Compound & Symmetry & Functional & Bulk modulus [GPa] & measured \\
\hline
Bi$_3$Sc$_4$Se & R-3m & r²SCAN & 68 & - \\
CuSn2As3 & Cc & r2SCAN+rVV10 & 66 & - \\
Ta$_5$HfN$_6$ & P-62m & r²SCAN & 314 & - \\
CoVAs & Pnma & r²SCAN & 171 & - \\
PtIr & R-3m & r2SCAN+D4 & 326 & Ir0.5Pt0.5 (fcc solid solution, Fm-3m): bulk modulus 321 GPa (300 K, synchrotron XRD in diamond anvil cell) \\
Sc2NiSi & Amm2 & r²SCAN & 99 & - \\
V6O13 & Fmmm & r²SCAN & 184 & - \\
Bi$_2$Mg$_2$Ca & P-3m1 & r2SCAN+rVV10 & 40 & bulk modulus 37 GPa (synchrotron XRD in a diamond anvil cell) \\